Calculated properties

trigonal Mo4W3Nb2 (P-3m1, #164) by SevenNet-0 (machine-learned potential) -> E_form -0.16 eV/atom
tetragonal NiTiTa2 (P4mm, #99), on the lattice of Zr2TiNi by DFT (r2SCAN) -> average DOS within approximately ±0.2 eV of the Fermi level 0.782 states/eV per atom, mean magnitude of the group velocity on the Fermi surface 3.224 10⁵ m/s, direction-averaged Drude plasma frequency 3.818 eV, unscreened plasma energy in the basal plane 4.200 eV, ω_p ∥ c 2.907 eV, (ρλ)_avg over directions 12.69 10⁻¹⁶ Ω m²
delafossite CuLaO2 (R-3m, #166), -2.4% biaxial strain in the (0001) plane by PBEsol+U -> cell volume per atom 17.1 Å^3/atom; vs measured: unstrained CuLaO2 (R-3m): volume 18.10 Å³/atom (diffraction)
Mg2YIr2 (I4/mmm) by hybrid DFT (HSE06) -> cell volume per atom 19.4 Å^3/atom
hexagonal Ga4PN3 (P6_3mc, #186) by DFT-PBEsol -> κ_l,avg (300 K) 52.58 W/m-K, lattice thermal conductivity κ_⊥ (normal to c) at room temperature 47.04 W/m-K, c-axis lattice thermal conductivity at room temperature 63.64 W/m-K, average lattice thermal conductivity of the isotopically pure crystal at room temperature 54.85 W/m-K
rhombohedral Cu4Ru (R-3m, #166) by hybrid DFT (HSE06) -> cell volume per atom 12.4 Å^3/atom
tetragonal ZrAl (P4/nmm, #129) by LAK -> cell volume per atom 20.0 Å^3/atom
AlCl3 (R-3), at 3 GPa by DD-RSH-CAM -> calculated smallest direct gap 8.735 eV
monoclinic ordered K0.4Na0.6H (C2/m, #12) by hybrid DFT (HSE06) (remark: without LO-TO splitting) -> maximum zone-center phonon frequency (no LO-TO splitting) 926 cm-1
orthorhombic MoZn3N4 (Pmn2_1, #31) by r2SCAN0 -> calculated E_g 4.26 eV
monoclinic Mn2CaSb2 (P2_1/m, #11), on the lattice of CaMn2Bi2 by PBEsol+DMFT -> largest persistent d-electron local moment in the paramagnet 3.627 μB, maximum equal-time d-shell moment 3.758 μB
1T-TiS2, +2% uniaxial strain along [11-20] by HSE06+D3(BJ) (remark: without LO-TO splitting) -> maximum zone-center phonon frequency (no LO-TO splitting) 407 cm-1